formula; space group; theory; result; lab value
PtCoO2 delafossite; -; DFT-PBEsol; bulk resistivity at room temperature 3.8 micro-ohm cm; resistivity = 2.1 μΩ cm (delafossite, single crystal, in the basal plane, 295 K, four-probe a.c. transport)
scandium indium aluminum nitride (Sc2InAlN4); Cmmm; SevenNet-0 (machine-learned potential); V/N 11.1 Å3/atom; -
purple plague (AuAl2); Fm-3m; DFT-HSE06; formation energy per atom -0.46 eV per atom; formation enthalpy = -30.2 kcal/mol (298 K)
Hf-Mo compound Hf2Mo; Cmcm; DFT-r2SCAN; V/N 19.7 Å3/atom; -